Simulation summary

TiO2 in Fd-3m (-2.25% biaxial strain in the (110) plane, other dimensions held) was studied in PET-OMAD-S (machine-learned potential), where its strain energy per atom equals 15.68 meV atom⁻¹ and its average in-plane normal stress (+ tensile, − compressive) equals -4.824 GPa.
C14 Fe$_2$Sc was studied in DFT-PBE, where its density of electronic states g(E) within roughly 0.4 eV on either side of the Fermi level equals 0.892 states/eV per atom, its electron spin polarization in an energy window around E$_F$ equals 5.09 % and its maximum spin magnetic moment on a single atom equals 1.599 μ_B.
Within revPBE, RbOH in Cmcm (-2% biaxial strain in the (001) plane) (remark: doubtful: it relaxed to a cell whose proportions differ from the given one's by over 8%) is found to have a computed direct gap E$_g$,dir of 2.860 eV.
Within DFT-PBE, Cu$_2$O$_2$Sr in I4$_1$/amd is found to have a low-frequency dielectric constant of 15.8.
Hg$_2$Pt in P4/mmm was studied in PET-MAD-S 1.6 (machine-learned potential), where its lowest optical-branch frequency at the BZ center (negative for an imaginary mode) equals 51.65 cm⁻¹.
Within MACE-MPA-0 (machine-learned potential), MgO$_2$Zn in R$\bar{3}$m is found to have a V/N of 9.9 Å³ per atom.
In the lab, Al0.5In0.5N (alloy, wurtzite, P63mc) shows an optical gap of 2.56 eV (film, sputtered on sapphire, degenerate n-type 10^20-10^21 cm-3, Burstein-Moss shifted). AlInN$_2$ in Cm (-0.75% strain applied along the [010] axis) was studied in DFT-PBEsol, where its computed bandgap equals 1.21 eV.
Within DFT-PBEsol, α-quartz germania in P3$_2$21 (remark: doubtful) is found to have a ⟨d$_{NN}$⟩ of 1.752 angstrom, a min. O–1NN distance of 1.752 angstrom and a longest O bond length in the first coordination shell of 1.758 angstrom.
In$_5$P$_4$Sb in R3m (+2% biaxial strain parallel to (11$\bar{2}$0), zero out-of-plane strain) was studied in PET-OMat-S (machine-learned potential), where its strain energy per atom equals 8.474 meV atom⁻¹ and its average in-plane normal stress (+ tensile, − compressive) equals 2.264 GPa.
BaO$_6$PbTi$_2$ in Pm ((001) in-plane biaxial strain of -1.5%) was studied in PET-OMat-S+D3(BJ) (machine-learned potential), where its V/N equals 12.6 Å³ per atom.
In the lab, unstrained Bi2Pd (I4/mmm) shows a = 3.37, c = 12.96 Å (powder X-ray diffraction). In the lab, unstrained Bi2Pd (β, I4/mmm) shows a density of 11.87 g/cm³ (X-ray density). Within PBE+D3(BJ), β-Bi$_2$Pd (-1.2% strain applied along the [110] axis) is found to have a lattice parameter a of 3.362 angstrom, a cell length c of 12.74 angstrom, a crystal density of 12.10 g/cc, a ⟨d$_{NN}$⟩ of 2.950 angstrom, a min. Bi–1NN distance of 2.950 angstrom and a longest Bi bond length in the first coordination shell of 2.982 angstrom.
Ag3Cu3Sn2 in Pm (-3% biaxial strain in the (001) plane, other dimensions held) was studied in PBE+D3(BJ), where its density of electronic states g(E) within roughly 0.2 eV on either side of the Fermi level equals 0.237 states/eV per atom.
HfO$_8$SiSn$_2$ in Pmmm (+2% biaxial strain parallel to (001), zero out-of-plane strain) was studied in DFT-PBEsol, where its computed bandgap equals 1.22 eV.
Within DFT-PBEsol, vacancy-ordered double perovskite cesium tin(IV) chloride is found to have an electron effective mass of 0.54 m_e.
In the lab, NbO2 (I41/a) at ambient pressure shows a volume of 11.72 Å³/atom (diffraction). rutile niobium dioxide in P4$_2$/mnm (pressurized to 8 GPa) was studied in SevenNet-l3i5 (machine-learned potential), where its V/N equals 11.8 Å³ per atom.
GePbCSn in R3m was studied in DFT (r2SCAN), where its density of electronic states g(E) within roughly 0.2 eV on either side of the Fermi level equals 0.270 states/eV per atom.